Q: What does rigid-ion Morse (force field) give for SnSi2O6 [C2] (applied [001]–[010] shear of +5.4%)?
A: The strain energy per atom is 2.074 meV atom⁻¹ and the tangential stress is 0.907 GPa.

Task: estimate the Stillinger-Weber (force field) result for Hg4Zn4S7Se [P3m1] (-3% [0001] uniaxial strain).
Answer: minimum optical phonon frequency ω_min at the Γ point (imaginary modes negative) 25.69 cm^-1

Task: estimate the HSE06@PBE result for ordered GeS0.5Se0.5 [Pmn21].
Answer: calculated minimum direct band gap 1.723 eV
As measured, GeS0.5Se0.5 (alloy, Pnma) has a smallest direct gap of 1.38 eV (polarised absorption and photoreflectance).

Q: What does GW (G0W0@PBE) give for InAl2P3 [P3m1] (-3.6% biaxial strain in the (0001) plane)?
A: The calculated minimum direct band gap is 2.471 eV.

Q: What does GGA-PBEsol give for L10 PdZn [P4/mmm] (+0.8% uniaxial strain along [001])?
A: The calculated energy gap is 0.00 eV.

Q: What does GW (G0W0@PBE) give for TiSiO4 [Cmmm] (-2.25% isotropic strain within the (010) plane)?
A: The calculated energy gap is 2.84 eV.

Task: estimate the GGA-PBEsol result for SnHgS2 [R-3m].
Answer: density ρ 7.309 g/cc, ⟨d_NN⟩ 2.791 Å, a-axis length 3.985 Å, cell parameter along the c axis 19.00 Å and mean Hg-site bond distance (CN = 6) 2.790 Å

Q: What does LDA give for SrCaTi2O6 [Imm2]?
A: The heat of formation is -3.56 eV atom⁻¹.

Task: estimate the PBE+U result for NiAsVO5 [C2/c].
Answer: average volume per atom 12.2 Å3/atom

Task: estimate the GGA-PBEsol result for TiGeSi2O8 [P3m1] (at 20 GPa).
Answer: calculated minimum direct band gap 4.715 eV

Task: estimate the HSE03 result for ordered In0.6Ga0.4P [I-4m2] (-1.2% [100] uniaxial strain).
Answer: calculated minimum direct band gap 1.349 eV

Task: estimate the r²SCAN result for MgZn7S6Se2 [P3m1] (-1.5% isotropic strain within the (0001) plane).
Answer: average volume per atom 20.3 Å3/atom

Task: estimate the WC result for BAl2As2Sb [Cm] (remark: doubtful: it includes the strain energy of another functional's geometry).
Answer: heat of formation -0.03 eV atom⁻¹

Q: What does GGA-PBE give for rutile TiO2 [P42/mnm] (+1.2% biaxial strain in the (110) plane)?
A: The strain along the (110) plane normal is -0.419 %.

Q: What does r2SCAN+D3(BJ) give for W3MoS2Te6 [Pm] (-2.4% [100] uniaxial strain)?
A: The average volume per atom is 24.1 Å3/atom.

Task: estimate the GGA-PBE result for LaGaSc2O6 [R3] (-3.6% isotropic strain within the (10-10) plane).
Answer: harmonic average of the effective mass of holes over crystal directions 1.737 mₑ and average in-plane stress (σ_xx + σ_yy)/2 (tensile > 0) -9.303 GPa